With r2SCAN+D3(BJ), we obtain for a (100)-oriented Nb3W4Mo4 surface (C2/m, monoclinic) (14.3 Å thick film) an electronic density of states near the Fermi level (within about 0.2 eV) of 0.555 states/eV per atom.
Calculations on Ti4MnBi2 (I4/mcm, tetragonal) with DFT-PBEsol yield a cell parameter a of 10.39 angstrom, a unit-cell edge length c of 4.940 angstrom, a ρ of 8.278 g cm⁻³, a mean nearest-neighbor separation of 2.600 angstrom and a shortest interatomic distance of 2.470 angstrom. As measured, Ti4MnBi2 (I4/mcm) has a = 10.495, c = 4.986 Å (tetragonal V4SiSb2-type, 300 K, powder X-ray diffraction).
With DFT-r2SCAN, we obtain for MgTaN2 (I41/amd, tetragonal) a mean atomic volume of 10 A^3/atom.
Calculations on Pb2SnBr6 (C2/m) with r2SCAN0+SOC yield a theoretical band gap of 3.2 eV.
With r2SCAN+D3(BJ), we obtain for a sheet of RhSbSe4 (C2/m) (4 layers) a theoretical Eg^dir of 1.045 eV.
With DFT (LDA), we obtain for a (100) film of AuIn3 (≈10-Å-thick layer) an electron work function of 4.1 eV.
With DFT-HSE06, we obtain for the (101) surface of Cu2PS4 (I-42m) (13.8 Å film) an electronic density of states near the Fermi level (within about 0.2 eV) of 0.645 states/eV per atom.
With DFT-HSE06, we obtain for Ba2CuZn (P63/mmc, hexagonal) an electronic density of states near the Fermi level (within about 0.2 eV) of 0.726 states/eV per atom.
With DFT-r2SCAN, we obtain for a mercury-for-aluminum substitution in AgCd2AlS4 (I-42m, tetragonal) (1 out of 4) (remark: doubtful: the moment doesn't fit the electron count, so bands are partly filled on this k-mesh) a total spin magnetic moment of the cell of 0.745 μ_B and a maximum local spin moment of 0.085 μ_B.
With DFT-PBEsol, we obtain for a (11-20)-oriented Sc4RhInGa2 surface (R-3m, rhombohedral) (9.5 Å thick film) an electronic density of states near the Fermi level (within about 0.2 eV) of 0.759 states/eV per atom.
With DFT-r2SCAN, we obtain for Mn4CrSe8 (R-3m, rhombohedral) an electronic density of states near the Fermi level (within about 0.4 eV) of 0.316 states/eV per atom, a spin polarization near the Fermi level of 68.15 % and a maximum local spin moment of 4.177 μ_B.
With DFT-PBEsol, we obtain for the (110) surface of In2SnS (I-42d) (8.8 Å film) an electron affinity χ of 3.9 eV.
With DFT-HSE06, we obtain for a (100)-oriented FrAlPo2 surface (C2/c, monoclinic) (11.2 Å thick film) a theoretical Eg^dir of 1.948 eV.
With DFT-r2SCAN, we obtain for In3Al2N3P2 (Cm, monoclinic) (remark: doubtful: the gap is so narrow that the bands may be crossed or inverted) a theoretical band gap of 0.0 eV.
With DFT-PBEsol, we obtain for a (110)-oriented HfZr2Zn3 surface (P4/mmm, tetragonal) (7.0 Å thick film) an electron work function of 4.2 eV.
With PET-OMAD-S (machine-learned potential), we obtain for the (110) surface of In2GaTe3 (I4/mmm) (12.1 Å film) a surface energy σ of 0.2 J/m2.
Calculations on a (100)-oriented ZrNbSb surface (Pnma, orthorhombic) (3.7 Å thick film) with r2SCAN+SOC (remark: doubtful) yield an electronic density of states near the Fermi level (within about 0.2 eV) of 0.829 states/eV per atom.
Calculations on a (11-20)-oriented Na2Li2CaBi2 surface (R-3m, rhombohedral) (4.9 Å thick film) with DFT-r2SCAN yield an IP of 3.3 eV.
With DFT-r2SCAN, we obtain for neutral antisite molybdenum on the titanium sublattice in HfTiMo2N2 (Pm, monoclinic) (simulation box of 24 atoms) (remark: doubtful: the average over energy may be far from the value at the Fermi level itself, and can even change the other way) an electronic density of states near the Fermi level (within about 0.4 eV) of 0.469 states/eV per atom.
Calculations on TiVAl2 (P4/mmm, tetragonal) with r2SCAN+D3(BJ)-ATM yield an electronic density of states near the Fermi level (within about 0.4 eV) of 0.690 states/eV per atom.
With DFT-r2SCAN, we obtain for a (10-10)-oriented In6N3PAs2 surface (P31m, trigonal) (11.5 Å thick film) a surface energy σ of 0.2 J/m2.
With DFT-HSE06, we obtain for Si substituting for Al (next to 11 Al and 1 Ni) in NiAl8 (I4/mmm) (1 in 24) an electronic density of states near the Fermi level (within about 0.4 eV) of 0.313 states/eV per atom.
With r2SCAN+D3(BJ), we obtain for a sheet of SnWMoS6 (Cm, monoclinic) (1L nanosheet) an electron affinity χ of 5.5 eV.
Calculations on SrYAgSSe2 (Cmcm, orthorhombic) with DFT-r2SCAN yield a cell parameter a of 4.160 angstrom, a lattice parameter b of 13.65 angstrom, a unit-cell edge length c of 10.41 angstrom, a ρ of 5.330 g cm⁻³, a mean nearest-neighbor separation of 2.691 angstrom and an average bond length from Y to its 6 closest atoms of 2.882 angstrom.